- tetragonal F₅FeKRb₂ (space group P4/mbm, #127): PBE+U heat of formation -2.8 eV/atom
- orthorhombic AsGaInSb (space group Pmm2, #25), -0.75% biaxial strain in the (001) plane: PBEsol V/N 28 Å3/atom
- trigonal AsGa₂P (space group P3m1, #156), +1.5% shear strain between [11-20] and [1-100]: PBEsol hole effective mass (harmonic mean over directions) 0.166 m0, energy difference ΔE with respect to the unstrained lattice 0.727 meV per atom, shear stress σs 0.726 GPa
- hexagonal CuRu (space group P6̄m2, #187): PBEsol electronic density of states near the Fermi level (within about 0.2 eV) 1.218 states/eV per atom, mean Fermi speed 3.699 10⁵ m/s
- cubic La₂MnO₆Ti (space group Fm3̄m, #225): WC total magnetic moment per atom 0.1 Bohr magnetons per atom
- orthorhombic MgO₂Zn (space group Ama2, #40): PBE unit cell dimension a 6.572 Å, b-axis length 7.902 Å, cell length c 7.905 Å, density 3.937 g cm⁻³, average nearest-neighbour interatomic distance 1.969 Å
- monoclinic AlGa₃N₄ (space group Cm, #8), -1% biaxial strain in the (001) plane: PET-OMat-S (machine-learned potential) energy difference ΔE with respect to the unstrained lattice 2.552 meV per atom, mean in-plane stress (negative in compression) -3.627 GPa
- C15 yttrium dialuminide: PBE electronic density of states near the Fermi level (within about 0.2 eV) 0.591 states/eV per atom, arithmetic mean of the Voigt and Reuss shear moduli 59.74 GPa, Hill Young's modulus EH 143.5 GPa, second-order elastic constant C11 172.6 GPa, second-order elastic constant C12 33.64 GPa, second-order elastic constant C44 54.02 GPa; vs measured: C11 171 GPa
- tetragonal Hf₂KO₆Sc (space group P4/mmm, #123): PBEsol (remark: doubtful) hole effective mass (harmonic mean over directions) 1.187 m0
- trigonal AlAsGa₂N₂ (space group P3m1, #156), +2.4% uniaxial strain along [11-20]: PBEsol V/N 14 Å3/atom
- orthorhombic Ag₂BaS₄Sn (space group I222, #23), +6.75% shear strain between [100] and [010]: PBEsol theoretical lowest direct bandgap 0.946 eV
- cubic Al₄PSb₃ (space group P4̄3m, #215): PBEsol V/N 27 Å3/atom
- tetragonal NbO₆RuSr₂ (space group P4/mbm, #127): PBEsol V/N 12 Å3/atom
- Li2PbNb2O7 (space group I4/mmm): PBE heat of formation -2.3 eV/atom
- rhombohedral Cu₃KO₂ (space group R3̄m, #166): PBE+D3(BJ) hole effective mass (harmonic mean over directions) 3.211 m0
- cubic SrTiO3 (space group Pm-3m), -1% biaxial strain in the (001) plane: PET-MAD-S 1.6 (machine-learned potential) V/N 12 Å3/atom; vs measured: unstrained SrTiO3 (Pm-3m): volume 11.91 Å³/atom (diffraction)